First-principles data

SevenNet-l3i5 (machine-learned potential) run on tetragonal Y2BiO2 (space group I4/mmm, tetragonal), -1.2% equibiaxial strain in (100) finished: cell volume per atom = 20.5 Å³ per atom
r²SCAN+D3(BJ) run on orthorhombic Y2Ir2In (space group Immm, orthorhombic) finished: cell volume per atom = 21.2 Å³ per atom
PET-MAD-S 1.6 (machine-learned potential) run on wurtzite ZnO finished: cell volume per atom = 11.8 Å³ per atom; vs experimental value: volume = 11.90 Å³/atom (293 K, diffraction)
PET-OMAD-S (machine-learned potential) run on trigonal SrCaAu2P2 (space group P-3m1, trigonal) finished: cell volume per atom = 21.3 Å³ per atom
rVV10 run on ZrSnS2Te2 (space group P3m1) finished: cell volume per atom = 28.0 Å³ per atom
DFT (r2SCAN) run on hexagonal Mg2LaHgP3 (space group P63/mmc, hexagonal), +1.2% strain applied along the [11-20] axis finished: cell volume per atom = 24.2 Å³ per atom
r²SCAN+rVV10+SOC run on trigonal Pb2ZnSSe2 (space group P3m1, trigonal) finished: cell volume per atom = 30.3 Å³ per atom
PET-OMAD-S (machine-learned potential) run on hexagonal TaNb5C6 (space group P-6, hexagonal) finished: cell volume per atom = 12.0 Å³ per atom
hybrid DFT (HSE06) run on orthorhombic La3SbBi2 (space group Immm, orthorhombic) finished: cell volume per atom = 35.9 Å³ per atom
MACE-MPA-0 (machine-learned potential) run on trigonal Cd5S4Te (space group P3m1, trigonal) finished: cell volume per atom = 28.3 Å³ per atom
DFT (r2SCAN) run on monoclinic Cr2Te3Se (space group P21, monoclinic) finished: cell volume per atom = 24.2 Å³ per atom
DFT (PBEsol) run on tetragonal TiMo2 (space group P4/nmm, tetragonal) finished: cell volume per atom = 15.6 Å³ per atom
hybrid DFT (HSE06) run on rhombohedral Mg2Hg2S3Se (space group R3m, rhombohedral) finished: cell volume per atom = 25.1 Å³ per atom
HISS+SOC run on K2ThSb2 (space group P-3m1) finished: cell volume per atom = 38.1 Å³ per atom
DFT (r2SCAN) run on V8Pd (space group I4/mmm), at 1.5 GPa finished: cell volume per atom = 13.3 Å³ per atom
HSEsol run on Ge5SSe3Te (space group R3m), -0.5% biaxial strain in the (0001) plane finished: cell volume per atom = 22.4 Å³ per atom
r²SCAN+SOC run on Rh3In (space group P63/mmc) finished: cell volume per atom = 15.1 Å³ per atom
hybrid DFT (HSE06) run on Au4PdIn (space group C2/m) finished: cell volume per atom = 17.6 Å³ per atom
AM05 run on tetragonal TaVSn2 (space group I4mm, tetragonal), pressure: 1 GPa finished: cell volume per atom = 20.1 Å³ per atom
hybrid DFT (HSE06) run on monoclinic CuHg2ScTe4 (space group Cm, monoclinic) finished: cell volume per atom = 33.0 Å³ per atom
SevenNet-l3i5 (machine-learned potential) run on tetragonal NbPtAl2 (space group P4/mmm, tetragonal), -1.5% strain applied along the [001] axis finished: cell volume per atom = 15.7 Å³ per atom
BLYP run on orthorhombic MgCdTe2 (space group Pmn21, orthorhombic) finished: cell volume per atom = 37.3 Å³ per atom
hybrid DFT (HSE06) run on rhombohedral CoSnF6 (space group R-3, rhombohedral) finished: cell volume per atom = 14.6 Å³ per atom; vs experimental value: volume = 13.65 Å³/atom (diffraction)
hybrid DFT (HSE06) run on Cu3InSb (space group P-6m2) finished: cell volume per atom = 17.9 Å³ per atom
r²SCAN-L run on Hf3B4 (space group Immm) finished: cell volume per atom = 11.6 Å³ per atom
DFT (PBEsol) run on L12 TiCo3, +1.5% equibiaxial strain in (001) finished: cell volume per atom = 11.3 Å³ per atom; vs experimental value: unstrained TiCo3 (Pm-3m): volume = 11.38 Å³/atom (diffraction)
rVV10 run on rhombohedral GeBi2Te4 (space group R-3m, rhombohedral), +0.75% strain applied along the [1-100] axis finished: cell volume per atom = 34.0 Å³ per atom; vs experimental value: unstrained GeBi2Te4 (R-3m): volume = 29.61 Å³/atom (diffraction)
PET-OMat-S (machine-learned potential) run on orthorhombic B3As2Sb (space group Imm2, orthorhombic) finished: cell volume per atom = 15.4 Å³ per atom
MACE-MPA-0 (machine-learned potential) run on orthorhombic La2Co4Sb3As (space group Amm2, orthorhombic) finished: cell volume per atom = 19.7 Å³ per atom
hybrid DFT (HSE06) run on BaSrAl4 (space group F-43m) finished: cell volume per atom = 24.6 Å³ per atom
r²SCAN+D3(BJ) run on trigonal WSTe (space group P-3m1, trigonal), +2.4% equibiaxial strain in (0001) finished: cell volume per atom = 22.3 Å³ per atom
AM05+SOC run on tetragonal RuAl2 (space group I4/mmm, tetragonal), +2.25% strain applied along the [001] axis finished: cell volume per atom = 13.8 Å³ per atom